Computed values

NiFe2Re (space group P4/mmm, #123), at a pressure of 2.5 GPa / SOGGA (remark: doubtful: it relaxed to a cell whose proportions differ from the given one's by over 8%) / net magnetic moment 0.27 μB per atom
NiScF6 (space group R-3, #148) / DFT-PBEsol / net magnetic moment 0.12 μB per atom
Ni4Pt (space group I4/m, #87) / AM05 / net magnetic moment 0.59 μB per atom
MnCo2Sn3 (space group Cmmm) / DFT-HSE06 (remark: doubtful: it relaxed to a cell whose proportions differ from the given one's by over 8%) / net magnetic moment 1.21 μB per atom
Hf2Mn3Fe (space group R-3m), +1% uniaxial strain along [0001] / DFT-PBEsol / net magnetic moment 0.53 μB per atom
LaCo2Al (space group R-3m), on the lattice of LaPd2Al / HSE12s / net magnetic moment 1.02 μB per atom
VClBr3 (space group Pmn21, #31), at a pressure of 2 GPa / rVV10 / net magnetic moment 0.20 μB per atom
Co3Ni (space group Pm-3m), at 6 GPa / DFT-HSE06 / net magnetic moment 1.54 μB per atom
FeO2 (space group P42nm, #102), ε_[100] = +0.8%, uniaxial / PBE0 / net magnetic moment 0.00 μB per atom
CrLiSe2 (space group R3m, #160) / DFT-r2SCAN / net magnetic moment 0.75 μB per atom
Ir5Mn (space group P2/m, #10) / DFT (LDA) / net magnetic moment 0.31 μB per atom
CoRu2 (space group P63/mmc, #194), in the Fe2Co lattice / optPBE-vdW / net magnetic moment 0.31 μB per atom
AgTi (space group Pmma, #51) / WC / net magnetic moment 0.53 μB per atom
NdCsSe2 (space group R-3m, #166), in the CsNdS2 lattice / DFT-HSE06 / net magnetic moment 0.75 μB per atom
GaCo (space group P213, #198) / DFT (LDA) / net magnetic moment 0.00 μB per atom
K2TaRuO6 (space group Fm-3m) / TM (remark: not the ground state; doubtful: the cells may be in different spin or electronic states, so their differences needn't come from the stated change) / net magnetic moment 0.21 μB per atom
PdPt2Cr (space group P4/mmm, #123) / HSE03 / net magnetic moment 0.69 μB per atom
FeMn2CrTa2 (space group C2/m, #12) / DFT (LDA) / net magnetic moment 0.41 μB per atom
Ti2NiAg (space group Fm-3m), on the lattice of Sc2NiAg / PBEsol+SOC / net magnetic moment 0.47 μB per atom
CsCl-type AlFe / DFT-HSE06 / net magnetic moment 0.43 μB per atom
Ir2VTaO8 (space group Immm, #71), -1% biaxial strain parallel to (001) / PBEsol+SOC / net magnetic moment 0.08 μB per atom
Al2FeMn (space group P4/mmm, #123), (100) biaxial strain, ε_∥ = +2%, ε_⊥ = 0 / r2SCAN-L / net magnetic moment 0.64 μB per atom [lab value: unstrained Al2FeMn (alloy, Pm-3m): saturation moment per atom = 0.44 μB (2 K, SQUID)]
Re2SSeTe2 (space group R3m, #160) / HISS / net magnetic moment 0.34 μB per atom
AlAu6Mo (space group P4/mmm, #123) / PBEsol+SOC (remark: not the ground state; doubtful: the run may have ended in a false, metastable or unconverged electronic or spin state) / net magnetic moment 0.00 μB per atom